PBE+D3(BJ) gives the (11-20) facet of rhombohedral NaLaO2 (sodium lanthanum oxide) (space group R-3m, #166) (slab thickness = 5.4 Å) a calculated min. direct gap of 1.732 eV. PBEsol+D3(BJ) gives F(i)⁰ in alpha-aluminum fluoride (supercell of 32 atoms) a calculated widest band gap in the vicinity of the Fermi level of 6.467 eV and a calculated highest occupied to lowest unoccupied eigenvalue gap of 0.000 eV. Experiment gives undoped AlF3 (R-3c) a band gap of 11.0 eV (approximate value). DFT (PBEsol) predicts that Sb(Ge) in BC8 germanium (3.12% Sb doping) has a unit-cell edge length a of 6.989 Å, a ⟨d⟩ from the doped site to its 4 NNs of 2.686 Å and a ΔV_atom/V_atom of 1.735 %. DFT (PBE) gives cubic La-Ga compound La3Ga(111) surface (space group Pm-3m, #221) (slab thickness = 14.3 Å) a surface energy γ of 0.72 J/m². DFT (PBEsol) predicts that a neutral O vacancy (2-fold site) in grattarolaite (Fe3PO7) (space group R3m) (33-atom cell) (remark: not the ground state) has a largest displacement of a host atom of 0.221 Å. SCAN predicts that β-molybdenum disilicide(0001) surface (slab thickness = 6.6 Å) has a calculated band gap of 0.00 eV. RPBE gives a (10-10)-oriented film of CdSe (cadmium selenide) (approximately 15 Å thick, with Te on the outermost Se sites) an ionization potential of 4.98 eV. DFT (PBEsol) predicts that orthorhombic Nb-W-Mo compound NbW2Mo2(010) surface (space group Fmm2, #42) (slab thickness = 6.7 Å) has a DOS within ~0.2 eV of EF of 0.994 states/eV per atom. vdW-DF gives GeSiO4 (space group Cmmm) a cell volume per atom of 9.2 A^3/atom. rev-vdW-DF2 predicts that rhombohedral Pb2SSe (space group R-3m, #166) has a calculated band gap of 0.37 eV. Experimentally, PbS0.5Se0.5 (alloy, Fm-3m) has a band gap of 0.33 eV (300 K). DFT-LDA gives hexagonal TaNb4VN6 (tantalum niobium vanadium nitride) (space group P-6, #174) a cell volume per atom of 10.7 A^3/atom. DFT (PBEsol) predicts that monoclinic Sc3HfZr2FeTe2 (space group Pm, #6) (remark: doubtful: it includes the strain energy of another functional's geometry) has an E_f of -0.63 eV per atom.